First-principles data

Q: What does GW (G0W0@r²SCAN) give for tantalum(V) oxide in Pmmn, No. 59 (uniaxial strain ∥ [010]: +3%)?
A: The calculated direct gap E$_g$,dir is 4.389 eV.
Measurements on unstrained Ta2O5 (Amm2) find a band gap of 4.0 eV (powder, diffuse reflectance).